formula, space group, system, measured, method, remark, result
WTaSe3Te, No. 156, -, -, LDA, -, density of states N(E) averaged over approximately E_F ± 0.2 eV 0.685 states/eV per atom
ilmenite-type MgSiO3, -, uniaxial strain ε = -1.5% along [1-100], -, r²SCAN, -, strain energy per atom 2.459 meV atom⁻¹; uniaxial tensile stress (negative in compression) -6.024 GPa
CdLi2SiSe2STe, No. 8, +2.4% (001) biaxial strain, -, PBEsol, without LO-TO splitting, highest optical phonon frequency at Γ 477 cm^-1
ordered MoS0.5Te1.5, No. 164, -2% (0001) biaxial strain, -, r2SCAN+rVV10, -, average volume per atom 22.9 Å3/atom
ordered Hf0.25Zr0.25Ti0.5TaGe, No. 38, external pressure of 16 GPa, -, BEEF-vdW, -, density of states N(E) averaged over approximately E_F ± 0.4 eV 0.529 states/eV per atom
monoclinic NbAlO4, -, +1% (001) biaxial strain, -, revPBE0, -, calculated direct band gap 6.156 eV
Mg2PN3, No. 36, -, volume 10.87 Å³/atom (diffraction), HSE06, -, average volume per atom 10.7 Å3/atom
sinoite (Si2N2O), -, +0.8% (100) biaxial strain, -, DD-r2SCANH, -, calculated electronic band gap 8.05 eV
Mo4TaN5, No. 38, -, -, r²SCAN, -, average volume per atom 10.2 Å3/atom
RhZrTi4, No. 123, -, -, HSE06, -, average volume per atom 17.2 Å3/atom
AgIn5S4Se4, P-42m, -, -, OFR2, -, calculated electronic band gap 0.43 eV
RhRu3Mo2Si2, No. 107, -, -, PET-OMat-S (machine-learned potential), -, Debye temperature from elastic wave velocities 502.9 K
InYN2, No. 141, -, -, PBEsol, -, Debye temperature from elastic wave velocities 514.6 K
AgMgAlTe3, Cm, -, -, r²SCAN, -, average volume per atom 31.8 Å3/atom
rock salt MgSe, No. 225, -, -, r2SCAN+D4, -, average volume per atom 20.2 Å3/atom
Nb2BaNaO6, No. 123, -, -, HSE06, without LO-TO splitting, highest optical phonon frequency at Γ 739 cm^-1
Sc2HfS4, Cmmm, -, -, AM05, -, density of states N(E) averaged over approximately E_F ± 0.2 eV 0.424 states/eV per atom
La2Zn2I, P-6m2, -, -, LDA, -, density of states N(E) averaged over approximately E_F ± 0.2 eV 0.977 states/eV per atom
AgAlSe2, P-4m2, -0.75% biaxial strain in the (001) plane, -, PBEsol+D3(BJ), -, strain energy per atom 0.481 meV atom⁻¹; direction-averaged in-plane stress σ_ip (positive for tension) -0.440 GPa
AlPd5Ge, No. 123, lattice fixed to that of Pd5SnGe, -, r²SCAN, -, phonon contribution to the basal-plane electrical resistivity at 300 K 14.64 μΩ·cm; phonon contribution to the c-axis resistivity at 300 K 12.29 μΩ·cm; electron-phonon coupling constant λ 0.305; mean free path l_e of conduction electrons at 300 K 11.82 nm
L12 Ni3Pt, -, -, -, PBEsol, without LO-TO splitting, highest optical phonon frequency at Γ 265 cm^-1
Nb4Ni, C2/m, -, -, HSE06, without LO-TO splitting, highest optical phonon frequency at Γ 234 cm^-1
CdRbSbCl6, No. 149, -, -, PET-OMat-S+D3(BJ) (machine-learned potential), -, formation enthalpy -1.47 eV per atom
Li2Ag2TiS4, I-42m, -, -, rev-vdW-DF2, -, formation enthalpy -1.02 eV per atom